Calculated properties

Compound	Space group	Case	Theory	Mean atomic volume [Å³ per atom]	experiment
Hf2Si2SO7	Cm	-	SCAN	12.1	-
α-gallia	R-3c	biaxially strained by +2% in the (0001) plane	GGA-PBEsol	10.0	unstrained Ga2O3 (C2/m): volume 10.44 Å³/atom (273 K, diffraction)
Tl4GaAlSb6	Pm	-	r2SCAN meta-GGA	34.5	-
wurtzite ZnO	P63mc	-	PW91	12.1	volume 11.90 Å³/atom (298 K, diffraction)